Compound, Space group, Case, Theory, Remark, Result, experiment
SrIn2As2, P6_3/mmc, -, HSE06, -, calculated band gap 0.19 eV, -
normal spinel ZnFe2O4, -, -, r²SCAN+rVV10, -, isotropic shear modulus 69.8 GPa; isotropic Young's modulus 186 GPa; isotropic Poisson's ratio 0.334; elastic constant C11 252 GPa; elastic constant C12 156 GPa; elastic constant C13 156 GPa, "shear modulus 62.5 GPa (single crystal, Hill average of ultrasonic elastic constants of Watanabe et al.), C11 250.5 GPa (ultrasonic phase comparison), C12 140.8 GPa (single crystal, ultrasonic)"
filled skutterudite PrFe4P12, -, -, vdW-DF3-opt2, -, volume 14.0 Å³ per atom, volume 14.03 Å³/atom (diffraction)
SbF3, Ama2, -, vdW-DF-cx, -, volume 16.4 Å³ per atom, volume 16.76 Å³/atom (diffraction)
GaV4S8, F-43m, -, B3LYP, -, volume 19.5 Å³ per atom, volume 17.34 Å³/atom (diffraction)
BaCrO4, Pnma, -, AM05, -, lattice constant a 9.049 Å; lattice constant b 5.574 Å; lattice constant c 7.328 Å, "a = 9.117, b = 5.526, c = 7.335 Å (powder X-ray diffraction at ambient conditions, on the paper's own axes)"
Zr2Ga, I4/mcm, -, PBE0, -, formation energy -0.53 eV per atom, "formation enthalpy -160 kJ/mol (give or take 0.022, by direct synthesis calorimetry)"
Li2GeO3, Cmc2_1, -, r²SCAN0, -, isotropic shear modulus 47.6 GPa; isotropic Young's modulus 119 GPa; isotropic Poisson's ratio 0.249; elastic constant C11 142 GPa; elastic constant C12 48.1 GPa; elastic constant C13 50.8 GPa, -
BiTeI, P3m1, -, r²SCAN-L, -, formation energy -0.42 eV per atom, "formation enthalpy -82.58 kJ/mol (298 K, EMF data of Aliev and Babanly 2008)"
K2Mn(SO4)2·2H2O, P-1, -, LAK, in its own antiferromagnetic order, net magnetic moment 0.00 μB per atom, -
chalcopyrite LiGaTe2, -, at the r2SCAN+rVV10 geometry, PBE0, -, calculated least direct gap 3.27 eV, "band gap 2.41 eV (chalcopyrite, single crystal, 298 K)"
K, Im-3m, -, r²SCAN+D4, -, longitudinal speed of sound 2.47 km/s; transverse speed of sound 1.23 km/s; Debye temperature 91.8 K, "longitudinal speed of sound 2.47 km/s (293 K), transverse speed of sound 1230 m/s, or 1.23 km/s (at 12 MHz), Debye temperature 99 K (calorimetric, average over temperature range)"
orthorhombic perovskite ScAlO3, -, -, rVV10, -, formation energy -3.47 eV per atom, -
Tl3VS4, I-43m, -, vdW-DF-cx, -, lattice constant a 7.463 Å, a = 7.504 Å (diffraction)
marcasite FeTe2, -, -, vdW-DF3-opt2, -, net magnetic moment 0.00 μB per atom, -
delafossite CuAlO2, R-3m, -, r²SCAN+D3, -, static dielectric constant 9.0, "static permittivity 5.5 (single crystal, along c, polarized infrared reflectance)"
tetragonal CsPb2Br5, -, -, r2SCAN, -, cohesive energy 2.97 eV per atom, -
alpha-MnS, -, -, revPBE+D3, D3 may have made this false, lattice constant a 5.025 Å, a = 5.22 Å
tetragonal CsAuI3 perovskite, I4/mmm, -, AM05, -, formation energy -0.69 eV per atom, -
Fe2P-type Pd2Ge, -, -, MS2, -, volume 14.7 Å³ per atom, -
Mg2Si, Fm-3m, -, "PET-MAD (a learned potential that was trained on r²SCAN), at its own relaxed structure and not DFT's", -, formation energy -0.21 eV per atom, formation enthalpy -67 kJ/mol
KBaB5O9, P2_1/c, -, r2SCAN, -, formation energy -2.74 eV per atom, -
1T-CrTe2, -, -, r2SCAN, -, cohesive energy 3.03 eV per atom, -
Ru2Ge3, P-4c2, -, HSEsol, -, calculated least direct gap 0.76 eV, "band gap 0.34 eV (tetragonal high-temperature phase, high-temperature phase, gap derived from resistivity, resistivity vs temperature)"
AlB2-type MgB2, P6/mmm, -, r²SCAN+D4, without LO-TO splitting, highest zone-center phonon frequency 714 cm⁻¹, -
NaNO2, Imm2, -, "PET-OMAD, harmonic, on a structure that the potential relaxed and DFT didn't", without LO-TO splitting, highest zone-center phonon frequency 1344 cm⁻¹, "highest zone-centre phonon 1320 cm⁻¹ (ferroelectric, 298 K, nu1 internal mode, A1; only TO frequencies listed)"
Nd10OSe14, I4_1/acd, -, r²SCAN+D3, -, volume 25.3 Å³ per atom, "volume 25.10 Å³/atom (293 K, diffraction)"
CsPbI2Br, Pnma, -, PBE, -, lattice constant a 9.113 Å; lattice constant b 11.841 Å; lattice constant c 8.771 Å, -
BiSbTeSe2, R3m, -, revPBE, it relaxed far from the starting structure, formation energy -0.28 eV per atom, -
antiferroelectric KCN, -, -, r²SCAN0, -, lattice constant a 4.200 Å; lattice constant b 6.082 Å; lattice constant c 5.276 Å, "a = 4.2 Å (neutron diffraction, on the paper's own axes)"
NdFeO3 perovskite, -, -, r²SCANh, 4f levels left out, calculated band gap 3.08 eV, optical gap 2.06 eV (orthorhombic)
zircon-type TbVO4, -, -, revPBE, 4f levels left out, calculated band gap 2.92 eV, -